When 3C-SiC [F-43m] (+2% uniaxial strain along [110], other dimensions held) is calculated with WC, the orientationally averaged effective hole mass (harmonic average) is 0.493 mₑ. Experiment gives unstrained SiC (3C, F-43m) a hole mass of 0.45 m_e.
When C1 Ge2 Si1 [P-4m2] (-2% uniaxial strain along [001]) is calculated with GGA-PBEsol, the volume is 16.1 A^3/atom.
We ran GGA-PBEsol on Mg3 Pb1 Se4 [P-43m] (remark: without LO-TO splitting) and found that its ω_max(Γ) is 272 1/cm.
We ran GGA-PBEsol on D022 vanadium trialuminide [I4/mmm] (+1.5% uniaxial strain along [110]) and found that its volume is 14.6 A^3/atom.
We ran GGA-PBEsol on Heusler LiNi2Sn and found that its volume is 12.9 A^3/atom. Experiment gives it a volume of 13.25 Å³/atom (diffraction).
We ran GGA-PBEsol on bcc chromium and found that its average DOS within approximately ±0.2 eV of the Fermi level is 0.687 states/eV per atom, its average Fermi velocity is 5.403 10⁵ m/s, its Voigt–Reuss–Hill shear modulus is 130.0 GPa, its Young's modulus (Voigt–Reuss–Hill average) is 338.5 GPa, its elastic stiffness coefficient c11 is 534.1 GPa and its elastic stiffness coefficient c12 is 159.1 GPa. Experimentally, it has a shear modulus of 115 GPa (polycrystal, 298 K), a Young's modulus of 279 GPa (293 K), a C11 of 350 GPa (bcc) and a C12 of 67.8 GPa (bcc, single crystal, 298 K, adiabatic).
We ran PET-MAD-S 1.6 (machine-learned potential) on GaBAs2 [P-4m2] (-1% biaxial strain in the (001) plane) and found that its volume is 17.7 A^3/atom.
We ran GW (G₀W₀@PBE) on silver aluminum sulfide [P3m1] (-0.75% uniaxial strain along [0001]) and found that its calculated direct band gap is 2.994 eV. When unstrained AgAlS2 (I-42d) is measured, the band gap is 3.13 eV (single crystal, room-temperature gap).
We ran GGA-PBE on Ag1 Ga1 Ru1 Ti1 [I-4m2] (on the lattice of TiRuAgAl) and found that its average DOS within approximately ±0.2 eV of the Fermi level is 0.643 states/eV per atom and its average Fermi velocity is 3.575 10⁵ m/s.
We ran r²SCAN on Li8 O3 Se1 [Pm-3m] (remark: doubtful) and found that its orientationally averaged effective hole mass (harmonic average) is 0.961 mₑ.
We ran GGA-PBEsol on hcp Mg [P63/mmc] (+3% biaxial strain in the (10-10) plane) and found that its volume is 23.2 A^3/atom. Experiment gives unstrained Mg (P63/mmc) a volume of 23.79 Å³/atom (diffraction).
When C15 YNi2 is calculated with PET-OMAD-S (machine-learned potential), the v_L (polycrystal) is 4.972 km/s, the speed of sound (shear waves, polycrystal) is 2.601 km/s and the elastic-constant Debye temperature T_D is 353.5 K. In experiments on YNi2 (F-43m), the Debye temperature is 295 K (polycrystal, calorimetric, Cp/T against T² below 4 K).
We ran GGA-PBEsol on orthorhombic OsB2 [Pmmn] (-1.2% biaxial strain in the (010) plane) and found that its average DOS within approximately ±0.2 eV of the Fermi level is 0.194 states/eV per atom, its Drude ħω_p (rms average over x, y and z) is 4.591 eV, its bulk resistivity × MFP, directional mean is 15.26 10⁻¹⁶ Ω m², its energy relative to the unstrained structure is 5.708 meV atom⁻¹ and its mean in-plane stress (negative in compression) is -8.737 GPa.
When zinc-blende BP [F-43m] is calculated with GGA-PBE, the volume is 11.8 A^3/atom. Measurements on it find a volume of 11.68 Å³/atom (diffraction).
We ran HSE on vacancy-ordered double perovskite Cs2TeCl6 [Fm-3m] and found that its calculated direct band gap is 3.658 eV.
When CdZnS2 [R3m] is calculated with GGA-PBEsol, the elastic stiffness coefficient c33 is 123.5 GPa, the elastic stiffness coefficient c44 is 20.42 GPa, the VRH Poisson's ratio is 0.345, the v_L (polycrystal) is 4.657 km/s, the speed of sound (shear waves, polycrystal) is 2.264 km/s and the elastic-constant Debye temperature T_D is 270.8 K.